{"formula": "YScInN3", "sg": "Imm2", "xc": "PBE", "formation energy [eV per atom]": -1.04}
{"formula": "WMo2VS8", "sg": "#25", "xc": "LDA", "remark": "doubtful: it includes the strain energy of another functional's geometry", "formation energy [eV per atom]": -1.07}
{"formula": "Ga2AsN", "sg": "Cm", "xc": "PBEsol", "formation energy [eV per atom]": -0.29}
{"formula": "LiNiAl2", "sg": "Fm-3m", "xc": "PBEsol", "remark": "doubtful: it includes the strain energy of another functional's geometry", "formation energy [eV per atom]": -0.47}
{"formula": "LaCu2", "sg": "#191", "xc": "AM05", "remark": "doubtful: it includes the strain energy of another functional's geometry", "formation energy [eV per atom]": -0.10}
{"formula": "hexagonal WSi2", "xc": "SevenNet-0 (machine-learned potential)", "formation energy [eV per atom]": -0.38, "observed": "WSi2 (I4/mmm): formation enthalpy -0.325 eV/atom (298 K)"}
{"formula": "wurtzite GaN", "xc": "SevenNet-0 (machine-learned potential)", "formation energy [eV per atom]": -0.51, "observed": "formation enthalpy -160 kJ/mol (298 K, thermochemical tables)"}
{"formula": "Pb2ZrTiO6", "sg": "#38", "xc": "PBEsol", "formation energy [eV per atom]": -2.47}
{"formula": "Cs4IBr3", "sg": "#229", "xc": "PBE", "formation energy [eV per atom]": -1.78}
{"formula": "Sc3Ga2N5", "sg": "#12", "xc": "PET-OMat-S (machine-learned potential)", "formation energy [eV per atom]": -1.15}
{"formula": "cooperite (PtS)", "xc": "r2SCAN", "remark": "doubtful: it includes the strain energy of another functional's geometry", "formation energy [eV per atom]": -0.54, "observed": "formation enthalpy -81.6 kJ/mol (cooperite)"}
{"formula": "Th4As3P", "sg": "#229", "xc": "PET-MAD-S 1.6 (machine-learned potential)", "formation energy [eV per atom]": -1.20}
{"formula": "B2CTe", "sg": "#160", "case": "sheet, 1 layer", "xc": "PET-OMat-S (machine-learned potential)", "remark": "doubtful: it includes the strain energy of another functional's geometry", "formation energy [eV per atom]": 0.74}
{"formula": "Cu2STe", "sg": "#99", "case": "sheet, 1 layer", "xc": "PBE+D3(BJ)", "formation energy [eV per atom]": 0.07}
{"formula": "K3P", "sg": "#194", "xc": "PBE", "formation energy [eV per atom]": -0.23}
{"formula": "HfP", "sg": "#225", "xc": "PET-OMAD-S (machine-learned potential)", "formation energy [eV per atom]": -1.32}
{"formula": "MgAu2PbSn2", "sg": "#160", "xc": "PBEsol", "formation energy [eV per atom]": -0.27}
{"formula": "Co3Cu", "sg": "Pm-3m", "xc": "AM05", "remark": "doubtful: it includes the strain energy of another functional's geometry", "formation energy [eV per atom]": 0.17}
{"formula": "Ge2C3Si3", "sg": "#156", "xc": "rev-vdW-DF2", "formation energy [eV per atom]": 0.24}
{"formula": "TiNiGeV", "sg": "#31", "xc": "PBEsol", "formation energy [eV per atom]": -0.38}
{"formula": "Cd2ZnHgTe4", "sg": "#8", "xc": "PBEsol", "formation energy [eV per atom]": -0.32}
{"formula": "NaLuO2", "sg": "#141", "xc": "PBE", "formation energy [eV per atom]": -2.86}
{"formula": "ScNbPTe2", "sg": "#160", "case": "sheet, 1 layer", "xc": "PBE+D3(BJ)", "formation energy [eV per atom]": -0.82}
{"formula": "Ga5Al3N3Sb4As", "sg": "#156", "xc": "PBE+D2", "remark": "doubtful: it includes the strain energy of another functional's geometry", "formation energy [eV per atom]": 0.01}